Calculated properties

1. AgRhGeS4 [Imma]: DFT-PBEsol (remark: doubtful) average high-frequency dielectric constant 12.97, κl,avg (300 K) 6.399 W/(m·K), orientation-averaged phonon thermal conductivity at room temperature for isotopically pure material 6.469 W/(m·K), directionally averaged long-wavelength refractive index 3.602
2. Y2VFeO2Se4 [C2/m]: DFT-HSE06 magnetic moment 0.3 μB/atom
3. KAgPbF6 [P312]: DFT-HSE06 calculated Eg^dir 3.324 eV, GH 8.04 GPa, polycrystalline Young's modulus (Hill) 21.29 GPa, c11 42.15 GPa, c12 27.00 GPa, c13 13.26 GPa
4. Bi2AsSeS [C2/m]: DFT-PBEsol cell volume per atom 26 Å³/atom
5. rock-salt ZnO [Fm-3m], -0.75% biaxial strain in the (110) plane: AM05 cell volume per atom 10 Å³/atom; vs measured: unstrained ZnO (P63mc): volume 11.90 Å³/atom (293 K, diffraction)
6. AuSH [P-1]: r2SCAN+D3(BJ) (remark: without LO-TO splitting) highest-frequency Γ mode without LO–TO splitting 4203 cm⁻¹
7. NbNiCo4 [F-43m]: PET-OMat-S (machine-learned potential) (remark: without LO-TO splitting) highest-frequency Γ mode without LO–TO splitting 378 cm⁻¹
8. CaMgIn2I6 [Pm]: rVV10 lowest optical phonon frequency at Γ (imaginary shown as negative) 24.17 cm⁻¹